Simulation summary

trigonal SiC (silicon carbide) (P3m1), +3% uniaxial strain along [0001], other dimensions held
functional: HSE06@PBE
calculated smallest direct gap: 3.911 eV
lab value: unstrained SiC (cubic, F-43m): smallest direct gap = 6.0 eV (300 K)

monoclinic Ta2YLuO8 (P2)
functional: GGA-PBE
volume: 12.5 Å³ per atom

BaCdF4 (P4/mmm)
functional: GW (G0W0 from PBE)
calculated smallest direct gap: 6.566 eV

cubic AlFe3B (Pm-3m)
functional: DFT-LDA
density of states within about 0.2 eV of the Fermi level: 1.063 states/eV per atom
spin polarisation near the Fermi level: -34.65 %
largest spin moment on one atom: 1.195 μB

monoclinic AlAuRu3B7 (Pm), -2% biaxial strain in the (001) plane
functional: GGA-PBEsol
longest distance from B to its first shell of neighbours: 2.191 Å
strain normal to the (001) plane: 4.028 %

hcp tin, started as hcp
functional: MACE-MPA-0 (machine-learned potential)
volume: 27.5 Å³ per atom
lab value: Sn (I41/amd): volume = 27.05 Å³/atom (diffraction)

trigonal Sn2Ti2S7Se (P3m1), +0.8% uniaxial strain along [1-100]
functional: PBE+D3(BJ)
remark: doubtful: the cells may differ in a second way, such as a distortion that only some of them made, so their differences needn't come from the stated change
energy relative to the unstrained cell: 0.318 meV/atom
uniaxial stress, positive in tension: 0.813 GPa

orthorhombic TaTiGe2 (Pmm2)
functional: GGA-PBEsol
bulk modulus: 159 GPa

cubic AlF3 (aluminium fluoride) (Pm-3m), started as Pm-3m
functional: GW (G0W0 from PBEsol)
calculated band gap: 12.20 eV
lab value: AlF3 (R-3c): band gap = 11.0 eV (approximate value)

Fe2OSe (Cmmm)
functional: r2SCAN meta-GGA
net moment: 0.00 μB per atom

monoclinic HfGe2SiO8 (Pm)
functional: DFT-LDA
calculated band gap: 1.77 eV

LiNbO3-type magnesium metasilicate, -3% uniaxial strain along [0001]
functional: GGA-PBE
remark: without LO-TO splitting
top optical phonon: 834 cm⁻¹
lab value: unstrained MgSiO3 (R-3): highest zone-centre phonon = 802 cm⁻¹ (powder, 293 K, Raman spectroscopy)